Q: What does HSE06+D3 give for NiPt$_{3}$S$_{8}$ (R-3m, no. 166)?
A: The calculated bandgap is 0.85 eV.

Task: estimate the TASK result for the (10-10) InCu$_{2}$Ba surface (P6$_{3}$/mmc, no. 194) (t$_{film}$ = 7.8 Å) (remark: doubtful).
Answer: DOS within ~0.2 eV of E$_{F}$ 0.404 states/eV per atom

Task: estimate the PBEsol result for gallium substituting for gold (Ga$_{\mathrm{Au}}$) (next to 2 Au and 10 Cu) in Cu$_{13}$Au$_{3}$ (Amm2, no. 38) (1 of 6 replaced).
Answer: DOS within ~0.4 eV of E$_{F}$ 0.291 states/eV per atom

Q: What does PBEsol give for La4AgIn (P4/mmm)?
A: The incompressibility is 33 GPa.

Q: What does N12-SX give for the (010) AlGa$_{2}$P$_{2}$Sb surface (Cm, no. 8) (t$_{film}$ = 8.0 Å)?
A: The EA is 3.75 eV.

Task: estimate the PET-OMat-S (machine-learned potential) result for a neutral vanadium vacancy defect (Va$_{\mathrm{V}}$) (site 3 of 3) in V$_{5}$KS$_{8}$ (C2/m, no. 12) (28 atoms per supercell, pure elements as reference).
Answer: formation energy 2.24 eV

Q: What does r2SCAN give for silver substituting for cadmium (Ag$_{\mathrm{Cd}}$) (next to 1 S and 3 Te) in ordered Mg$_{0.5}$Cd$_{0.5}$S$_{0.5}$Te$_{0.5}$ (R3m, no. 160) (1 of 8 replaced) (remark: doubtful: the moment doesn't fit the electron count, so bands are partly filled on this k-mesh)?
A: The total spin moment per cell is 0.556 μB and the largest local spin magnetic moment μ$_{spin}$ is 0.101 μB.

Q: What does EAM (force field) give for NiCo$_{2}$Fe$_{2}$ (I4mm, no. 107)?
A: The Hill-averaged shear modulus G$_{H}$ is 50.63 GPa, the E$_{Hill}$ is 136.6 GPa, the C11 is 257.7 GPa, the C12 is 54.84 GPa, the C13 is 139.8 GPa and the C33 is 169.5 GPa.

Q: What does PBEsol give for a (11-20) slab of Zr$_{3}$C (about 8 Å thick, with tantalum in place of the outermost zirconium)?
A: The calculated bandgap is 0.00 eV.

Task: estimate the PET-OMAD-S+D3(BJ) (machine-learned potential) result for GaInS$_{2}$Se (Cmc2$_{1}$, no. 36).
Answer: incompressibility 36 GPa

Task: estimate the PBEsol result for a neutral oxygen vacancy defect (Vac$_{\mathrm{O}}$) in Lu$_{5}$Ge$_{3}$O (P6$_{3}$/mcm, no. 193) (periodic cell with 36 atoms).
Answer: DOS within ~0.4 eV of E$_{F}$ 0.377 states/eV per atom

Q: What does r2SCAN give for Ni$_{3}$PtSc$_{4}$ (R-3m, no. 166)?
A: The V/N is 16.1 Å^3/atom.

Q: What does TASK give for gold substituting for tungsten (Au$_{\mathrm{W}}$) in tungsten diphosphide (WP$_{2}$) (Cmc2$_{1}$, no. 36) (x_Au = 25%)?
A: The DOS within ~0.4 eV of E$_{F}$ is 0.279 states/eV per atom.

Q: What does PBEsol give for Sn$_{3}$Mg$_{4}$Ba$_{2}$Sb (P-4m2, no. 115)?
A: The DOS within ~0.4 eV of E$_{F}$ is 0.228 states/eV per atom.

Q: What does r2SCAN give for germanium substituting for bismuth (Ge$_{\mathrm{Bi}}$) in Pd$_{6}$BBi$_{2}$ (Fm-3m, no. 225) (1 of 8 replaced) (remark: doubtful)?
A: The energy of substitution is 0.15 eV.

Q: What does SCAN+rVV10 give for MoB (Pnma)?
A: The ΔH$_{f}$ is -0.43 eV atom⁻¹.
As measured, MoB (I41/amd) has a formation enthalpy of -103.9 kJ/mol (powder, 298 K).